First-principles data

| compound | symmetry | system | method | result | experiment |
|---|---|---|---|---|---|
| Hf2ZrS6 | C2/m | -0.5% biaxial strain in the (001) plane | PBE+D3(BJ) | lattice parameter a 18.66 Å; b lattice parameter 3.593 Å; c-axis length 5.752 Å; volumetric mass density 5.515 g/cm3; average nearest-neighbor distance 2.534 Å; distance from hafnium to the closest atom in its first coordination shell 2.531 Å | - |
| Cd3TeO6 | P21/c | +2% biaxial strain in the (001) plane | PBEsol | lattice parameter a 5.626 Å; b lattice parameter 5.777 Å; c-axis length 9.728 Å; volumetric mass density 7.270 g/cm3; average nearest-neighbor distance 2.047 Å; distance from oxygen to the closest atom in its first coordination shell 1.947 Å | Cd3TeO6 (P21/c): a = 5.499, b = 5.639 Å (X-ray diffraction, on the paper's own axes) |
| Ga2AsP | Cm | +1% uniaxial strain along [001] | PBEsol | lattice parameter a 6.758 Å; b lattice parameter 11.71 Å; c-axis length 6.505 Å; volumetric mass density 4.750 g/cm3; average nearest-neighbor distance 2.379 Å; distance from phosphorus to the closest atom in its first coordination shell 2.347 Å | - |
| InAlB2Sb4 | Cm | -3% biaxial strain in the (001) plane | PBEsol | lattice parameter a 13.59 Å; b lattice parameter 3.915 Å; c-axis length 7.189 Å; volumetric mass density 5.705 g/cm3; average nearest-neighbor distance 2.372 Å; distance from antimony to the closest atom in its first coordination shell 2.240 Å | - |
| HfZrNi2Si4 | Pm | +0.75% biaxial strain in the (001) plane | PBEsol | lattice parameter a 5.187 Å; b lattice parameter 3.872 Å; c-axis length 5.578 Å; volumetric mass density 7.402 g/cm3; average nearest-neighbor distance 2.447 Å; distance from silicon to the closest atom in its first coordination shell 2.346 Å | - |
| Cr8Fe3Ge3Si2 | Pm-3m | - | PBE | lattice parameter a 5.826 Å | - |
| TbTe2 | P4/nmm | +0.75% biaxial strain in the (001) plane | PBEsol | lattice parameter a 4.392 Å; c-axis length 8.856 Å; volumetric mass density 8.050 g/cm3; average nearest-neighbor distance 3.140 Å; distance from tellurium to the closest atom in its first coordination shell 3.106 Å; longest Te bond length in the first coordination shell 3.280 Å | - |
| Li2AuGe | F-43m | at 3 GPa | PBE | lattice parameter a 6.167 Å; volumetric mass density 8.027 g/cm3; average nearest-neighbor distance 2.671 Å; distance from germanium to the closest atom in its first coordination shell 2.671 Å; longest Ge bond length in the first coordination shell 2.671 Å; volume strain εV -4.122 % | Li2AuGe (F-43m) at ambient pressure: a = 6.17 Å (diffraction) |
| SnSiC2 | R3m | +0.8% biaxial strain in the (0001) plane | PBEsol | lattice parameter a 3.349 Å; c-axis length 16.34 Å; volumetric mass density 5.361 g/cm3; average nearest-neighbor distance 1.956 Å; distance from carbon to the closest atom in its first coordination shell 1.852 Å; longest C bond length in the first coordination shell 2.197 Å | - |
| Co2SiGe | Pmc21 | - | PBE | lattice parameter a 3.045 Å; b lattice parameter 6.083 Å; c-axis length 5.372 Å; volumetric mass density 7.295 g/cm3; average nearest-neighbor distance 2.310 Å; distance from germanium to the closest atom in its first coordination shell 2.334 Å | - |
| PAsO4 | Pnma | - | PBE+D3(BJ) | lattice parameter a 8.375 Å; b lattice parameter 5.061 Å; c-axis length 7.292 Å; volumetric mass density 3.651 g/cm3; average nearest-neighbor distance 1.594 Å; distance from arsenic to the closest atom in its first coordination shell 1.835 Å | a = 8.431, b = 5.023, c = 7.204 Å (diffraction, on the paper's own axes) |
| HfSiO4 | I41md | at 10 GPa | r2SCAN | lattice parameter a 6.281 Å; c-axis length 5.922 Å; volumetric mass density 7.693 g/cm3; average nearest-neighbor distance 1.786 Å; distance from silicon to the closest atom in its first coordination shell 1.711 Å; longest Si bond length in the first coordination shell 1.929 Å | HfSiO4 (hafnon, zircon type, I41/amd) at ambient pressure: density = 7 g/cm³ |
| MgCd2ZnO4 | P3m1 | - | PBEsol | lattice parameter a 3.392 Å; c-axis length 11.20 Å; volumetric mass density 5.631 g/cm3; average nearest-neighbor distance 2.040 Å; distance from magnesium to the closest atom in its first coordination shell 1.966 Å; longest Mg bond length in the first coordination shell 2.032 Å | - |
| Ge5C3 | Cm | +3% biaxial strain in the (001) plane | PBEsol | lattice parameter a 11.24 Å; b lattice parameter 3.464 Å; c-axis length 6.194 Å; volumetric mass density 5.550 g/cm3; average nearest-neighbor distance 1.925 Å; distance from germanium to the closest atom in its first coordination shell 1.988 Å | - |
| SnSrHf2O6 | P4/mmm | at 12 GPa | LDA | lattice parameter a 3.995 Å; c-axis length 7.996 Å; volumetric mass density 8.580 g/cm3; average nearest-neighbor distance 2.160 Å; mean Sn-site bond distance (CN = 12) 2.848 Å | - |
| AuSbAsI | P3m1 | at 2 GPa | PBE | lattice parameter a 3.994 Å; volumetric mass density 8.448 g/cm3; average nearest-neighbor distance 2.850 Å; d_avg (I site to first-shell neighbours) 3.087 Å | - |